half-Heusler ZrCoBi, +2% uniaxial strain parallel to [110] by AM05 => volume 19 Å³ per atom
ZnO (zinc oxide) [F4̄3m], -1.6% uniaxial strain parallel to [110] by CHGNet 0.3.0 (machine-learned potential) => volume 12 Å³ per atom; vs experiment: unstrained ZnO (P63mc): volume = 11.80 Å³/atom (diffraction)
TiIrCuGa intermetallic [F4̄3m] by DFT (LDA) => volume 13 Å³ per atom
NbRh3 [Pm-3m] by AM05 => volume 14 Å³ per atom; vs experiment: volume = 14.34 Å³/atom (diffraction)
VW3N4 [Amm2] by DFT-PBEsol => volume 10 Å³ per atom
HfFe5 [F-43m], at 2.5 GPa by DFT-r2SCAN => volume 13 Å³ per atom
LiAu intermetallic [P4/nmm], 2:2 superlattice by DFT-r2SCAN => volume 16 Å³ per atom
Hf₃S₂Se₃Te [Cm] by rVV10 => volume 26 Å³ per atom
Hf3C2F [P-3m1] by DFT-PBEsol => volume 13 Å³ per atom
β-Cr2N [P-31m] by DFT-HSE06 => volume 9 Å³ per atom; vs experiment: volume = 9.97 Å³/atom (diffraction)
Mg₃RuGa₃Ge₂ (magnesium ruthenium gallium germanide) [P6̄2m] by DFT (LDA) => volume 17 Å³ per atom
YScAg₂ intermetallic [P4/mmm] by PET-MAD-S 1.6 (machine-learned potential) => volume 22 Å³ per atom
In₄SbBi₃ [P4̄3m] by DFT-r2SCAN => volume 38 Å³ per atom
AgNiIn3 [P3m1] by TM => volume 19 Å³ per atom
LaIn₂Ge₂ (lanthanum indium germanide) [P3̄m1] by optB88-vdW => volume 27 Å³ per atom
Cd₂STe [R3̄m] by DFT-r2SCAN => volume 24 Å³ per atom
Sn₃C₆Si [R3m] by PET-OMat-S (machine-learned potential) => volume 13 Å³ per atom
Li₃NbS₃Te [R3m] by DFT (LDA) => volume 27 Å³ per atom
MnPtCu2 [I4/mmm], +1.5% uniaxial strain along [110] by DFT-r2SCAN => volume 13 Å³ per atom
Al₄SiGe₃P₄ [Cm] by DFT-HSE06 => volume 21 Å³ per atom
Sr₆Ag₃AlSn₂ intermetallic [C2] by DFT-r2SCAN => volume 33 Å³ per atom
W₃GeSi₂ [P4/mmm] by DFT-PBEsol => volume 14 Å³ per atom
MnVF₆ (manganese vanadium fluoride) [R3̄] by DFT-r2SCAN => volume 13 Å³ per atom
CuI [C2/m] by PBEsol+D3(BJ)-ATM => volume 27 Å³ per atom; vs experiment: CuI (F-43m): volume = 27.74 Å³/atom (diffraction)